## Cd3Te2Se (Cmc21, No. 36)
DFT (r2SCAN) results
volume: 33 Å³ per atom

## TiPt2 (I4/mmm, No. 139)
DFT (r2SCAN) results
volume: 16 Å³ per atom

## Sb3GaSe2S2Te2 (Cm)
DFT-LDA results
volume: 26 Å³ per atom

## Sc2PBi (P63/mmc, No. 194), biaxially strained by +1.5% in the (11-20) plane
PET-OMAD-S (machine-learned potential) results
volume: 22 Å³ per atom

## LiAgGa2Te4 (I-4, No. 82), uniaxial strain ε = +1.2% along [110]
DFT (r2SCAN) results
volume: 30 Å³ per atom

## Mo2Ir (I4/mmm, No. 139)
vdW-DF2 results
volume: 17 Å³ per atom

## Mg2CdTe3 (Cc)
DFT (PBEsol) results
volume: 34 Å³ per atom

## Co2CrTe4 (P-42m)
BEEF-vdW results
remark: not the ground state; doubtful
volume: 27 Å³ per atom

## Pt2AgAu (P2/m)
EAM (force field) results
volume: 16 Å³ per atom

## ζ-Ti4N3
PET-MAD-S 1.6 (machine-learned potential) results
volume: 11 Å³ per atom

## cyclohexasulfur (sulphur), at a pressure of 2 GPa
HSE06+D3 results
volume: 22 Å³ per atom
experimental value: S (R-3) at ambient pressure: volume = 24.10 Å³/atom (diffraction)

## HfIr2Si2 (I4/mmm, No. 139)
DFT (r2SCAN) results
volume: 15 Å³ per atom